Calculated properties

1. Ta2CN (P63/mmc): DFT (r2SCAN) atomic volume 11.1 Å³/atom
2. As2In4S3 (P1): r2SCAN+rVV10 atomic volume 27.3 Å³/atom
3. MgO5V4 (I4/m): hybrid DFT (HSE06) atomic volume 9.8 Å³/atom
4. S4TiW (P312): r2SCAN+rVV10 atomic volume 19.3 Å³/atom
5. NiS3TeV (P3m1): r2SCAN+rVV10 atomic volume 18.6 Å³/atom
6. AlGe3N5 (C2/m): DFT (r2SCAN) atomic volume 12.8 Å³/atom
7. B2OsZr (Pnma): DFT (r2SCAN) atomic volume 11.6 Å³/atom
8. Bi2O5Ru (P-1): r2SCAN+rVV10 atomic volume 14.4 Å³/atom
9. Ga5NiSiSr2 (Pmma): DFT (r2SCAN) atomic volume 20.9 Å³/atom
10. O2SnSr (C2/c): DFT (r2SCAN) atomic volume 17.1 Å³/atom
11. Be6NP3 (P-1): DFT (r2SCAN) atomic volume 11.2 Å³/atom
12. Ru3O4 (C2221): DFT (r2SCAN) atomic volume 10.9 Å³/atom
13. F5InPd (P21): DFT (r2SCAN) atomic volume 14.1 Å³/atom
14. Ag2O5SiZn2 (P-1): DFT (r2SCAN) atomic volume 14.0 Å³/atom
15. AsSSn (P-3m1): r2SCAN+rVV10 atomic volume 24.4 Å³/atom
16. Ca4Si2Sr (Cm): DFT (r2SCAN) atomic volume 30.9 Å³/atom
17. F8SeSi (P1): r2SCAN+rVV10 atomic volume 14.2 Å³/atom
18. CaFSb (Pmmn), without spin polarization: DFT (r2SCAN) atomic volume 22.4 Å³/atom
19. Cu6NiSn (Pmma): DFT (r2SCAN) atomic volume 13.1 Å³/atom
20. InRuO3 (P31c): r2SCAN+rVV10 atomic volume 11.6 Å³/atom
21. As4Ba2Fe3Ir (P4/nmm): DFT (r2SCAN) atomic volume 21.5 Å³/atom
22. AgNa7Pd4Te8 (Cm): r2SCAN+rVV10 atomic volume 26.1 Å³/atom
23. AlLiSe4Sn (I-4): HSEsol atomic volume 25.9 Å³/atom
24. BiNbO4 (Cc): DFT (r2SCAN) atomic volume 18.2 Å³/atom [lab value: BiNbO4 (P-1): volume 13.55 Å³/atom (diffraction)]
25. LaNb3O18Te3 (P-3m1): DFT-PBEsol atomic volume 13.8 Å³/atom
26. SrCrCoPdP3 (Pnnm): DFT (r2SCAN) atomic volume 17.6 Å³/atom
27. Fe4Mo3O14 (I-42m): r2SCANh atomic volume 10.9 Å³/atom
28. MnAl4N5 (I-4): DFT (r2SCAN) atomic volume 10.7 Å³/atom
29. NO3Ti3 (Pm-3m): DFT (r2SCAN) atomic volume 9.9 Å³/atom
30. B6Be13C2Si3 (I-43m): DFT (r2SCAN) atomic volume 8.1 Å³/atom
31. AlCrO3 (R-3): r2SCAN+U atomic volume 9.1 Å³/atom
32. O5RuSr2 (Pnma): DFT (r2SCAN) atomic volume 14.3 Å³/atom